Simulation summary

According to PBEsol, VSi [P213] has a V/N of 12.9 Å^3/atom.

At the rev-vdW-DF2 level, monoclinic Nb2Te9 [No. 15] shows a V/N of 31.9 Å^3/atom.

At the LDA level, hexagonal InS [No. 194] shows a V/N of 25.0 Å^3/atom. Experiment gives InS (Pnnm) a volume of 23.29 Å³/atom (diffraction).

According to PBEsol, cubic In2NSc6 [No. 225] (+1.5% biaxial strain in the (111) plane) has a V/N of 20.1 Å^3/atom.

According to r²SCAN, trigonal Mg3Pd4Sn2 [No. 164] has a V/N of 17.1 Å^3/atom.

At the HSE06 level, triclinic HgSe2SnTe2Zn2 [No. 1] shows a V/N of 29.6 Å^3/atom.

At the MACE-MPA-0 (machine-learned potential) level, rhombohedral CuHf2O6Zn [No. 146] shows a V/N of 11.8 Å^3/atom.

According to r2SCAN+D3(BJ), hexagonal ordered Ga0.5Al0.5Sb [No. 186] has a V/N of 27.6 Å^3/atom.

At the PET-OMat-S (machine-learned potential) level, Hf3B2N [P-3m1] shows a V/N of 13.2 Å^3/atom.

At the MACE-MPA-0 (machine-learned potential) level, monoclinic Al6TiW [No. 12] (+0.5% uniaxial strain along [100]) shows a V/N of 14.9 Å^3/atom.

According to PBEsol, trigonal GeLaLuN2O2 [No. 156] has a V/N of 16.2 Å^3/atom.

According to HSE06, trigonal Mg6S2SeTe3 [No. 157] (+0.5% biaxial strain in the (0001) plane) has a V/N of 28.5 Å^3/atom.

According to PET-OMat-S (machine-learned potential), LaPt3 [Pm-3m] has a V/N of 19.0 Å^3/atom. In experiments on it, the volume is 16.91 Å³/atom (diffraction).

According to MACE-MPA-0 (machine-learned potential), monoclinic Ge2O12Y5 [No. 12] (-2.4% uniaxial strain along [100]) has a V/N of 13.2 Å^3/atom.

According to GFN1-xTB (tight binding), rhombohedral Pb7Se3Te4 [No. 160] has a V/N of 28.3 Å^3/atom.

According to PBEsol, tetragonal Cu2Ir4TiZr [No. 123] (at 8 GPa) has a V/N of 13.7 Å^3/atom.